Simulation summary

Crystal	Symmetry	System	measured	Functional	Remark	Result
orthorhombic Ba$_{2}$ZrTiO$_{6}$	No. 38	-0.5% uniaxial deformation along [100]	-	GGA-PBE	-	directionally averaged hole effective mass (harmonic mean) 1.354 m0; strain-induced change in total energy 0.263 meV/atom; uniaxial tensile stress (negative in compression) -1.055 GPa
orthorhombic KScHf$_{2}$O$_{6}$	No. 38	at p = 10 GPa	-	r²SCAN	doubtful	electron effective mass m* 2.70 m0
orthorhombic Ta$_{2}$SiGe	No. 47	-	-	PET-OMat-S (machine-learned potential)	-	arithmetic mean of the Voigt and Reuss shear moduli 72.97 GPa; VRH-averaged elastic modulus E 190.6 GPa; Poisson's ratio (Voigt–Reuss–Hill average) 0.306; aggregate compressional wave velocity V$_{P}$ 4.733 km/s; transverse wave speed c$_{T}$ in a polycrystalline solid 2.502 km/s; elastic-constant Debye temperature T$_{D}$ 327.2 K
tetragonal BaPbZr$_{2}$O$_{6}$	No. 123	ε$_{biax}$ = +1% in the (001) plane, all other strains zero	-	GGA-PBE	-	mean NN distance 2.285 Å; smallest first-neighbour distance of lead 2.982 Å; longest center-to-vertex distance in the Pb coordination polyhedron 3.007 Å
hexagonal SbBN$_{2}$	No. 187	-	-	LDA	without LO-TO splitting	highest-frequency Γ mode without LO–TO splitting 752 1/cm
tetragonal Ba$_{2}$SbF	No. 123	-	-	GGA-PBEsol	-	a-axis length 5.438 Å; unit-cell edge length c 4.549 Å; ρ 5.128 g/cm3; mean NN distance 2.925 Å
cubic NaKO	No. 216	-	-	GGA-PBE	-	calculated band gap 1.70 eV
tetragonal Fe$_{2}$CoNi	No. 123	under biaxial strain of -2% in the (001) plane	-	GGA-PBEsol	-	strain perpendicular to the (001) plane 3.782 %
orthorhombic RbKAl$_{2}$Cl$_{8}$	No. 65	-	-	SevenNet-0 (machine-learned potential)	-	ΔH$_{f}$ -1.69 eV per atom
monoclinic Ge$_{3}$Si$_{3}$N$_{8}$	No. 9	under biaxial strain of -0.75% in the (001) plane	-	r²SCAN	doubtful	directionally averaged hole effective mass (harmonic mean) 1.558 m0
monoclinic Co$_{2}$PtNiSi$_{4}$	No. 6	fixed Ir$_{2}$PtNiSi$_{4}$ cell	-	GGA-PBEsol	-	DOS within ~0.2 eV of E$_{F}$ 0.293 states/eV per atom
cubic MoIrSi	No. 216	-	-	r²SCAN	-	frequency of the lowest Γ-point optical mode (negative values denote imaginary frequencies) 246.1 1/cm
2H-GaP	-	-	GaP (F-43m): hole mass 0.5 m_e (mean value)	TASK	-	directionally averaged hole effective mass (harmonic mean) 0.315 m0
trigonal TiSnS$_{3}$Te	No. 156	under biaxial strain of -0.5% in the (0001) plane	-	PBE+D3(BJ)	doubtful	DOS within ~0.2 eV of E$_{F}$ 0.205 states/eV per atom
CdHgSSe	R3m	-	-	GGA-PBEsol	without LO-TO splitting	highest-frequency Γ mode without LO–TO splitting 249 1/cm
hexagonal MoSSe	No. 187	at p = 3 GPa	MoSSe (P3m1): optical gap 1.78 eV (film, 1 layer, 0 K, photoluminescence of the neutral exciton)	PBE+D3(BJ)	-	calculated band gap 0.55 eV
trigonal ReWS$_{2}$Se$_{2}$	No. 156	-	-	LDA	doubtful: it includes the strain energy of another functional's geometry	ΔH$_{f}$ -0.56 eV per atom
monoclinic Fe$_{4}$CoPt$_{2}$Ni	No. 8	ε$_{biax}$ = -2.25% in the (001) plane, all other strains zero	-	optB88-vdW	-	total magnetic moment per atom 1.59 μB per atom
orthorhombic TaSiC$_{2}$	No. 25	-	-	GGA-PBEsol	-	cell volume per atom 11.4 A^3/atom
monoclinic In$_{3}$GaN$_{4}$	No. 8	under biaxial strain of -2.4% in the (100) plane	-	GGA-PBEsol	-	longest center-to-vertex distance in the Ga coordination polyhedron 1.996 Å; strain perpendicular to the (100) plane 1.683 %
Y2InGaO6	P-6m2	-	-	PBE0@PBE	-	calculated minimum vertical band gap 4.953 eV
hexagonal TaWCo$_{4}$	No. 187	-	-	GGA-PBEsol	-	ΔH$_{f}$ -0.15 eV per atom
tetragonal LiBi	No. 123	at p = 2 GPa	-	GGA-PBE	doubtful	DOS within ~0.2 eV of E$_{F}$ 0.307 states/eV per atom
fcc YH$_{3}$	-	-	-	GGA-PBE	-	DOS within ~0.2 eV of E$_{F}$ 0.080 states/eV per atom
anatase HfO$_{2}$	No. 141	-	HfO2 (P21/c): volume 11.53 Å³/atom (diffraction)	vdW-DF-C09	-	cell volume per atom 13.9 A^3/atom
rhombohedral Al$_{2}$SbAs	No. 160	under biaxial strain of -0.8% in the (0001) plane	-	GGA-PBE	-	cell volume per atom 26.5 A^3/atom
orthorhombic Ta$_{3}$CS$_{2}$	No. 38	-	-	GGA-PBEsol	-	cell volume per atom 15.2 A^3/atom
NiAs-type MoN	No. 194	+4.5% shear, axes [1-100] and [11-20]	-	GGA-PBEsol	-	DOS within ~0.2 eV of E$_{F}$ 0.480 states/eV per atom; Fermi velocity averaged over the Fermi surface 6.886 10⁵ m/s; strain-induced change in total energy 12.99 meV/atom; shearing stress 9.454 GPa
orthorhombic TiSi$_{2}$O$_{6}$	No. 21	-	-	HSE06	-	calculated minimum vertical band gap 5.941 eV
rhombohedral MgZn$_{4}$S$_{4}$Se	No. 160	+3% uniaxial deformation along [0001]	-	GGA-PBE	-	average transverse strain -0.689 %
SbNbC$_{2}$	-	sheet, +2.4% in-plane uniaxial strain perpendicular to the shortest lattice vector, other dimensions fixed	-	PBE+SOC	-	electron effective mass m* 0.28 m0
cubic Mg$_{17}$Gd$_{6}$Sn$_{6}$C	No. 225	-	-	PBE+U	-	calculated lowest unoccupied minus highest occupied band energy on the Brillouin-zone sampling grid (can exceed the band gap, 0 if smaller than 0.1 eV) 0.00 eV